{"compound": "BiSbTe3", "space_group": "P2/m", "method": "PBE+D3(BJ)", "formation energy per atom [eV atom⁻¹]": -0.2}
{"compound": "ordered In0.5Ga0.5As", "space_group": "P1", "method": "PBE+D3(BJ)", "calculated E_gap (HOMO-LUMO) [eV]": 0.033}
{"compound": "Pb2HfTiO6", "space_group": "I4/m", "method": "DFT-PBEsol", "average volume per atom [Å³ per atom]": 13}
{"compound": "Sc2InN3", "space_group": "I4/mmm", "method": "DFT-r2SCAN", "average volume per atom [Å³ per atom]": 12}
{"compound": "(1 1 1) Cs2SnI6 surface", "space_group": "Fm-3m", "system": "7.0 Å film", "method": "AM05", "IP [eV]": 5.5, "lab value": "Cs2SnI6 (Fm-3m): ionisation energy = 5.94 eV (powder, 300 K, UPS)"}
{"compound": "Zn4Si3GeN8", "space_group": "P1", "system": "nitrogen-site oxygen (site 6 of 8), 1 in 16", "method": "DFT-r2SCAN", "substitution energy E_sub [eV]": 0.1}
{"compound": "Ti3GeO8", "space_group": "P3m1", "method": "HSEsol", "remark": "doubtful: it includes the strain energy of another functional's geometry", "ΔE_mix vs. P63/mmc TiO2 and P63/mmc GeO2 [meV per atom]": -25.71}
{"compound": "TaAlB4", "space_group": "Pmmm", "system": "neutral boron vacancy (site 1 of 2), 24-atom cell", "method": "DFT-PBE", "electronic density of states near the Fermi level (within about 0.4 eV) [states/eV per atom]": 0.147}
{"compound": "(1 1 0) MgLiSn surface", "space_group": "F-43m", "system": "9.0 Å film", "method": "DFT-PBEsol", "work function φ [eV]": 3.8}
{"compound": "Mg2Zn2S3Se", "space_group": "Amm2", "method": "DFT-PBE", "formation energy per atom [eV atom⁻¹]": -1.1}
{"compound": "SnSSe", "space_group": "C2/m", "system": "freestanding sheet, 1 layer", "method": "PBE0@PBE", "electron affinity [eV]": 4.6}
{"compound": "spinel MgSc2S4", "system": "neutral magnesium vacancy, 28-atom cell, from the pure elements", "method": "DFT-PBEsol", "formation energy [eV]": 5.3}
{"compound": "NbWSi4", "system": "(100)-oriented film, about 8 Å thick ({001} on the underlying tetragonal axes)", "method": "DFT (LDA)", "work function φ [eV]": 4.4}
{"compound": "ordered PtGe0.5Si0.5", "space_group": "P4mm", "method": "DFT-PBEsol", "electronic density of states near the Fermi level (within about 0.4 eV) [states/eV per atom]": 0.186}
{"compound": "(0 0 1) WMo2 surface", "space_group": "Fmmm", "system": "13.5 Å film", "method": "DFT-PBE", "electronic density of states near the Fermi level (within about 0.2 eV) [states/eV per atom]": 0.777}
{"compound": "Ge3Si3N8", "space_group": "R-3m", "method": "DFT-PBE", "formation energy per atom [eV atom⁻¹]": -0.3}